{"compound": "Rb2MgCrF6 (rubidium magnesium chromium fluoride)", "space_group": "Pmc21, no. 26", "method": "r2SCAN+U", "formation enthalpy [eV/atom]": -3.21}
{"compound": "Mn", "space_group": "Im-3m, no. 229", "method": "DFT (r2SCAN)", "mean atomic volume [Å^3/atom]": 14.9, "observed": "Mn (I-43m): volume 12.20 Å³/atom (diffraction)"}
{"compound": "Na2AgI4 (sodium silver iodide)", "space_group": "Cm, no. 8", "method": "DFT (r2SCAN)", "mean atomic volume [Å^3/atom]": 36.3}
{"compound": "RbEuO2 (rubidium europium oxide)", "space_group": "R-3m, no. 166", "method": "DFT (r2SCAN)", "theoretical E_gap [eV]": 0.26}
{"compound": "KMoCl4", "space_group": "Cmc21", "method": "r2SCAN+U+rVV10", "net spin moment [μ_B/atom]": 0.00}
{"compound": "Ni(NH3)2I2", "space_group": "C2, no. 5", "method": "r2SCAN+rVV10", "net spin moment [μ_B/atom]": 0.00}
{"compound": "Hf3Se (hafnium selenide)", "space_group": "R3m, no. 160", "method": "DFT (r2SCAN)", "formation enthalpy [eV/atom]": -0.59}
{"compound": "ordered Cd0.5Zn0.5Cl2", "space_group": "P2/c, no. 13", "method": "HSE06+D3", "theoretical E_gap [eV]": 5.26}
{"compound": "double perovskite Cs2KBiF6", "method": "r2SCAN+rVV10", "ρ [g/cm3]": 4.85, "energy relative to the most stable decomposition products [meV/atom]": 6, "cohesive energy [eV/atom]": 3.93}
{"compound": "GdTiSi2 (gadolinium titanium silicide)", "space_group": "Pmn21, no. 31", "method": "DFT (PBE)", "modulus of rigidity [GPa]": 67, "tensile modulus [GPa]": 167}
{"compound": "RbCuF2", "space_group": "Pa-3", "system": "no spin", "method": "DFT (r2SCAN)", "formation enthalpy [eV/atom]": -2.01}
{"compound": "MoB (molybdenum boride)", "space_group": "P-6m2, no. 187", "method": "DFT (PBE)", "mean atomic volume [Å^3/atom]": 11.4, "observed": "MoB (I41/amd): volume 10.23 Å³/atom (diffraction)"}
{"compound": "LiBiO2 (lithium bismuth oxide)", "space_group": "C2/c, no. 15", "method": "r2SCAN+rVV10", "mean atomic volume [Å^3/atom]": 14.7, "observed": "LiBiO2 (Ibam): volume 14.51 Å³/atom (diffraction)"}
{"compound": "AcBC2N2", "space_group": "P-1, no. 2", "method": "DFT (PBEsol)", "net spin moment [μ_B/atom]": 0.00}
{"compound": "Ag3Au3Sb2S6", "space_group": "P1, no. 1", "system": "gap: HSE06, wavelength: 589, thickness: 500", "method": "r2SCAN+rVV10 with independent particles and HSE06's gap, where absorption reaches 1 per μm", "remark": "by direct transitions alone, 0.55 eV above the indirect gap", "absorption onset (α = 1 μm⁻¹) [eV]": 2.17}
{"compound": "LuBiO3 (lutetium bismuth oxide)", "space_group": "Pnma, no. 62", "method": "DFT (r2SCAN)", "formation enthalpy [eV/atom]": -2.54}
{"compound": "CoAuSb2 (cobalt gold antimonide)", "space_group": "P-3m1, no. 164", "method": "DFT (r2SCAN)", "remark": "the magnetic order is undecided", "maximum local magnetic moment [Bohr magnetons]": 0.63, "μ_0M_s [T]": 0.09, "magnitude of the spin polarisation of the Fermi-level density of states [%]": 12, "magnetic energy difference ΔE = E_other − E_FM (lowest-energy other order) [meV per magnetic atom]": 3}
{"compound": "SrCrO2 (strontium chromium oxide)", "space_group": "P4/mmm, no. 123", "system": "start: r²SCAN", "method": "DFT (r2SCAN)", "band gap of the r2SCAN starting point for G0W0 [eV]": 0.63}
{"compound": "Mn2ZnSb2", "space_group": "P42/nmc", "method": "r2SCAN+rVV10", "mean atomic volume [Å^3/atom]": 24.3}
{"compound": "Tl4V2O7 (thallium vanadium oxide)", "space_group": "P-3m1, no. 164", "method": "DFT (r2SCAN)", "ρ [g/cm3]": 7.21, "energy relative to the most stable decomposition products [meV/atom]": -18, "cohesive energy [eV/atom]": 4.76, "observed": "Tl4V2O7 (phase not stated): density 8.21 g/cm³ (292 K)"}
{"compound": "Bi2Hg2Te3 (bismuth mercury telluride)", "space_group": "P-3m1, no. 164", "method": "r2SCAN+rVV10", "theoretical E_gap [eV]": 0.00}
{"compound": "TlSn2IrS6", "space_group": "C2/m", "method": "r2SCAN+rVV10", "theoretical E_gap [eV]": 1.32}
{"compound": "Sb2O3", "space_group": "I213, no. 199", "method": "DFT (PBE)", "mean atomic volume [Å^3/atom]": 41.4, "observed": "Sb2O3 (Fd-3m): volume 17.17 Å³/atom (diffraction)"}
{"compound": "CsPbCl3 (cesium lead chloride)", "space_group": "P4/mbm, no. 127", "method": "hybrid DFT (HSE06)", "theoretical E_gap [eV]": 2.94}
{"compound": "BaSc2OF6", "space_group": "P4/mbm, no. 127", "method": "DFT (r2SCAN)", "modulus of rigidity [GPa]": 40, "tensile modulus [GPa]": 106}
{"compound": "LiV2F7 (lithium vanadium fluoride)", "space_group": "P-1, no. 2", "method": "DFT (r2SCAN)", "mean atomic volume [Å^3/atom]": 10.7}
{"compound": "Cs2Ba2Cr3F12 (cesium barium chromium fluoride)", "space_group": "C2/m, no. 12", "method": "DFT (PBE)", "net spin moment [μ_B/atom]": 0.63}
{"compound": "AgF2", "space_group": "C2/m", "method": "r2SCAN+rVV10", "maximum local magnetic moment [Bohr magnetons]": 0.51, "μ_0M_s [T]": 0.00, "magnetic energy difference ΔE = E_other − E_FM (lowest-energy other order) [meV per magnetic atom]": -26, "observed": "AgF2 (orthorhombic, Pbca): ordered moment 0.66 μB (for Ag, 4.2 K)"}
{"compound": "Sr3FeRuO7 (strontium iron ruthenium oxide)", "space_group": "I4mm, no. 107", "method": "DFT (r2SCAN)", "mean atomic volume [Å^3/atom]": 13.0}
{"compound": "C15 HfCo2", "space_group": "Fd-3m", "method": "DFT (PBE)", "ρ [g/cm3]": 12.06, "energy relative to the most stable decomposition products [meV/atom]": -58, "cohesive energy [eV/atom]": 5.85, "total density of states (TDOS) at E_F [per eV per atom]": 1.40}
{"compound": "Mn15V2O20 (manganese vanadium oxide)", "space_group": "P-4, no. 81", "method": "r2SCAN+U", "formation enthalpy [eV/atom]": -2.04}
{"compound": "ZrTi2S6", "space_group": "P21/m", "method": "r2SCAN+rVV10", "mean atomic volume [Å^3/atom]": 20.5}